DFT results

Formula & Space group & System & Theory & Remark & Volume [Å³ per atom] & experiment \\
\hline
cubic SnAg2Au & Fm-3m & - & PBE & - & 19.7 & - \\
Al3PAs2 & P3m1 & +2.4% biaxial strain in the (0001) plane & PBEsol & - & 22.9 & - \\
paraelectric NbLiO3 & R-3c & - & PET-OMAD-S (machine-learned potential) & - & 10.6 & volume = 10.29 Å³/atom (diffraction) \\
orthorhombic Zn4CdSSe4 & Imm2 & - & revPBE+D3(BJ) & - & 22.8 & - \\
hexagonal Nb3Te4 & P63/m & +1% (0001) biaxial strain & PBE & - & 26.5 & unstrained Nb3Te4 (P63/m): volume = 25.69 Å³/atom (diffraction) \\
27R-SiC & - & +3% (0001) biaxial strain & GFN1-xTB (tight binding) & - & 11.9 & unstrained SiC (27-layer polytype, R3m): volume = 10.34 Å³/atom (diffraction) \\
monoclinic Ti2ZrHfO8 & Cm & - & PBEsol & doubtful: this method may have relaxed the cell to another structure than the given one & 12.7 & - \\
Ta5Mo3 & R32 & - & EAM (force field) & - & 17.3 & - \\